DFT results

| Formula | Space group | observed | Method | Result |
|---|---|---|---|---|
| LaInO3 | R-3c | LaInO3 (Pnma): volume 13.97 Å³/atom (295 K, diffraction) | PBEsol | average volume per atom 13.9 Å³ per atom |
| PdCoB2 | Pmn21, No. 31 | - | PET-OMat-S (machine-learned potential) | Voigt–Reuss–Hill shear modulus 81.45 GPa; Young's modulus (Voigt–Reuss–Hill average) 219.3 GPa |